DFT results

We ran DFT (LDA) on the Co-Ta-Ag compound CoTaAg₂ [Imm2] (3 GPa) and found that its electronic DOS in a window of about ±0.2 eV centered on the Fermi energy is 0.573 states/eV per atom and its mean Fermi velocity ⟨vF⟩ is 2.197 10⁵ m/s.
We ran DFT-PBEsol on Mo and found that its electronic DOS in a window of about ±0.2 eV centered on the Fermi energy is 0.620 states/eV per atom, its mean Fermi velocity ⟨vF⟩ is 7.937 10⁵ m/s, its G_VRH is 124.8 GPa, its VRH Young's modulus is 326.0 GPa, its c11 is 492.2 GPa and its c12 is 173.8 GPa. In experiments on it, the shear modulus is 126 GPa (bcc), the Young's modulus is 324 GPa (bcc), the C11 is 463 GPa (bcc) and the C12 is 172 GPa (single crystal, 293 K).
When hcp Pd [P63/mmc] (+2% biaxial strain in the (10-10) plane, other dimensions held) is calculated with DFT-PBE, the electronic DOS in a window of about ±0.2 eV centered on the Fermi energy is 2.466 states/eV per atom, the E(ε) − E(0) is 12.40 meV/atom and the average of the two in-plane principal stresses (tension taken as positive) is 6.236 GPa.
When Ba2FeWO6 [Fm-3m] is calculated with DFT-PBEsol, the electronic DOS in a window of about ±0.2 eV centered on the Fermi energy is 0.224 states/eV per atom, the spin polarization near the Fermi level is -100 % and the highest spin magnetic moment among all atomic sites is 3.651 Bohr magnetons. In experiments on Ba2FeWO6 (I4/m), the ordered moment is 3.49 μB (for Fe, 10 K, neutron powder diffraction).
We ran DFT (r2SCAN) on Sn₄Ge₃C [P-43m] (uniaxial [111] strain of +2.4%) (remark: doubtful) and found that its electronic DOS in a window of about ±0.2 eV centered on the Fermi energy is 0.093 states/eV per atom.
When tantalum tungsten arsenide (TaWAs₂) [Pmm2] (-3.6% (100) biaxial strain) is calculated with DFT (r2SCAN), the electronic DOS in a window of about ±0.2 eV centered on the Fermi energy is 0.367 states/eV per atom, the mean Fermi velocity ⟨vF⟩ is 4.371 10⁵ m/s, the E(ε) − E(0) is 55.29 meV/atom and the average of the two in-plane principal stresses (tension taken as positive) is -14.63 GPa.
We ran DFT (r2SCAN) on the Ru-Co-Al compound RuCoAl₂ [P4/mmm] (-2.4% (001) biaxial strain) and found that its electronic DOS in a window of about ±0.2 eV centered on the Fermi energy is 0.412 states/eV per atom, its mean Fermi velocity ⟨vF⟩ is 5.118 10⁵ m/s, its E(ε) − E(0) is 17.21 meV/atom and its average of the two in-plane principal stresses (tension taken as positive) is -9.200 GPa.
When Ni2GeSi [P21/m] (+1.6% biaxial strain in the (100) plane, other dimensions held) is calculated with DFT (r2SCAN), the electronic DOS in a window of about ±0.2 eV centered on the Fermi energy is 0.289 states/eV per atom.
We ran DFT-PBE on Ti₂V₂Si₃Ge [Pm] and found that its electronic DOS in a window of about ±0.2 eV centered on the Fermi energy is 0.719 states/eV per atom.
When the Co-Ag-Cu compound CoAgCu₆ [P4/mmm] (-1% (001) biaxial strain) is calculated with DFT-PBE (remark: doubtful), the electronic DOS in a window of about ±0.2 eV centered on the Fermi energy is 0.590 states/eV per atom, the spin polarization near the Fermi level is -58.16 % and the average of the two in-plane principal stresses (tension taken as positive) is -1.304 GPa.
When MoGeSi [Cmmm] (uniaxial [001] strain of +2.4%) is calculated with DFT (r2SCAN) (remark: doubtful), the electronic DOS in a window of about ±0.2 eV centered on the Fermi energy is 0.092 states/eV per atom.
We ran r²SCAN+rVV10 on Ga4Se3Te3 [P2/m] and found that its electronic DOS in a window of about ±0.2 eV centered on the Fermi energy is 0.273 states/eV per atom.